DFT results

| Compound | Symmetry | System | Theory | Remark | Result | measured |
|---|---|---|---|---|---|---|
| tetragonal La₂O₁₀ZnZr₃ | I-4m2 | - | PBE | - | D_calc 5.569 g cm⁻³; mean nearest-neighbour (NN) spacing 2.108 Å; lattice parameter a 4.006 Å; lattice parameter c 28.88 Å; average distance from the Zr site to its first coordination shell 2.059 Å | - |
| cubic CaHfO₆SnSr | F-43m | same cell size and shape as BaCaHfSnO₆ | PBE | - | calculated band gap Eg 3.7 eV | - |
| galena (lead monosulfide) | Fm-3m | - | PBE | - | calculated band gap Eg 0.5 eV | band gap 0.41 eV (direct) |
| S₄SnZr | - | 2D form, uniaxial ΔL/L0 = +1.6% along the in-plane direction orthogonal to a shortest lattice vector | LDA | - | electron affinity (EA) 6.6 eV | - |
| SnGeSi2O8 | P3 | +1.6% biaxial strain in the (0001) plane | PBE+D3 | - | V/N 18 Å³ per atom | - |
| cubic C₇Si | P-43m | +2% biaxial strain parallel to (001), zero out-of-plane strain | PBE | - | static dielectric constant 7 | - |
| trigonal N₂NbZr | P-3m1 | - | PBEsol | - | D_calc 7.725 g cm⁻³; mean nearest-neighbour (NN) spacing 2.243 Å; lattice parameter a 3.013 Å; lattice parameter c 5.799 Å; ⟨dNN⟩ (Nb site, 6-fold coordination) 2.220 Å | - |
| monoclinic Al₄As₂PSb | Pm | (001) plane strained biaxially by -3% | r2SCAN | - | lowest q = 0 optical phonon frequency ν_opt (minus sign if imaginary) 56.54 1/cm | - |
| orthorhombic As₂Ga₃P | Imm2 | - | GFN1-xTB (tight binding) | - | V/N 23 Å³ per atom | - |
| trigonal BiFeMoP | P3m1 | under +2.25% shear between [0001] and [1-100] | LDA | - | net spin moment 0.0 μ_B/atom | - |
| hexagonal Br₃RbV | P6₃/mmc | - | PBEsol | doubtful: the run may have ended in a false, metastable or unconverged electronic or spin state | V/N 27 Å³ per atom | volume 29.85 Å³/atom (diffraction) |
| orthorhombic Ge₂TiW | Pmm2 | - | r2SCAN | - | lattice parameter a 3.129 Å; unit-cell parameter b 4.078 Å; lattice parameter c 4.910 Å; D_calc 9.990 g cm⁻³; mean nearest-neighbour (NN) spacing 2.655 Å; shortest W–neighbor distance in the first coordination shell 2.645 Å | - |
| rhombohedral ordered CdS₀.₅Se₀.₅ | R3m | +1.5% biaxial strain parallel to (0001), zero out-of-plane strain | PBEsol | - | orientationally averaged effective hole mass (harmonic average) 0.186 m₀; ΔE vs. the undeformed cell 3.934 meV per atom; mean in-plane normal stress in the tension-positive convention 1.814 GPa | - |
| tetragonal F₄NiRbTl | I4mm | - | PBEsol | doubtful | orientationally averaged effective hole mass (harmonic average) 6.223 m₀ | - |
| hexagonal AlInO₃ | P6₃/mmc | +1.5% biaxial strain parallel to (0001), zero out-of-plane strain | PBE | - | orientationally averaged effective hole mass (harmonic average) 1.439 m₀ | - |
| willemite-II trisilicon tetranitride | - | at p = 15 GPa | GFN1-xTB (tight binding) | - | V/N 10 Å³ per atom | Si3N4 (P63/m) at ambient pressure: volume 10.39 Å³/atom (150 K, diffraction) |
| zinc-blende beryllium monoxide | - | - | GW (G0W0@PBE) | - | calculated band gap Eg 9.3 eV | BeO (P63mc): band gap 10.5 eV (300 K, average over anisotropy) |
| monoclinic C₃O₈W | C2 | at p = 8 GPa | PBEsol | - | longest W bond length in the first coordination shell 1.981 Å; volume change -5.862 % | - |
| cubic indium trifluoride | Pm-3m | - | PBEsol | - | D_calc 4.033 g cm⁻³; mean nearest-neighbour (NN) spacing 2.068 Å; lattice parameter a 4.136 Å; minimum distance from In to any other atom 2.068 Å | InF3 (hexagonal, R-3c): density 4.39 g/cm³ (298 K) |
| tetragonal CdMoO₆Te | P-42₁m | (001) plane strained biaxially by +2% | PET-MAD-S 1.6+D3(BJ) (machine-learned potential) | - | lowest q = 0 optical phonon frequency ν_opt (minus sign if imaginary) 39.67 1/cm | - |
| corundum-type dirhodium trioxide | - | (0001) plane strained biaxially by -0.8% | r2SCAN | - | lowest q = 0 optical phonon frequency ν_opt (minus sign if imaginary) 200.0 1/cm | - |
| hexagonal C₂VW | P-6m2 | - | r2SCAN | - | DOS at the Fermi level 0.511 states/eV per atom; average Fermi velocity 4.923 10⁵ m/s | - |
| NbTiSe3Te | P3m1 | - | rev-vdW-DF2 | - | average DOS within approximately ±0.2 eV of the Fermi level 0.873 states/eV per atom | - |
| tetragonal O₆PbSrZr₂ | P4/mmm | at p = 3 GPa | PBE | - | calculated band gap Eg 3.1 eV | - |